Simulation summary

Co1 Fe1 Pd1 (P3m1) | PBE | formation energy 0.07 eV per atom
cubic CaVO3 (Pm-3m) | PBEsol | formation energy -2.82 eV per atom
Al6PAs4Sb (R3) | PBE | formation energy -0.43 eV per atom
antifluorite Mg$_2$Si | vdW-DF-cx | formation energy -0.16 eV per atom [expt.: formation enthalpy = -67 kJ/mol, or -0.23 eV/atom]
Ga1 Se2 Tl1 (I4/mcm) | LDA | formation energy -0.52 eV per atom
WMoO4 (P-6m2) | LDA (remark: doubtful: it includes the strain energy of another functional's geometry) | formation energy -2.28 eV per atom
Ga1 In1 Te2 (P$\bar{6}$m2) | PBE+D3 | formation energy -0.35 eV per atom
In2SeS (Pmn21) | LDA (remark: doubtful: it relaxed to a cell whose proportions differ from the given one's by over 8%) | formation energy -0.56 eV per atom
Pb2TeO5 (C2/c) | PW91 (remark: doubtful: it includes the strain energy of another functional's geometry) | formation energy -1.15 eV per atom
SrAg3AuSb2 (R3m) | PBEsol | formation energy -0.30 eV per atom
RuPdSi2 (P21) | SCAN (remark: doubtful: it includes the strain energy of another functional's geometry) | formation energy -0.62 eV per atom
Rb4 S4 Sn1 (P$\bar{4}$3m) | PET-MAD-S 1.6 (machine-learned potential) | formation energy -1.18 eV per atom
Cd1 Mg1 O4 Zn2 (Cm) | PBEsol | formation energy -1.65 eV per atom
Pt4GeSi (P-6m2) | r2SCAN (remark: doubtful: it includes the strain energy of another functional's geometry) | formation energy -0.31 eV per atom
Mn1 Pb4 Re1 Sr2 (I$\bar{4}$m2) | r²SCAN+rVV10 (remark: doubtful: it includes the strain energy of another functional's geometry) | formation energy 0.03 eV per atom
MgGeAs2 (Pna21) | PBEsol | formation energy -0.23 eV per atom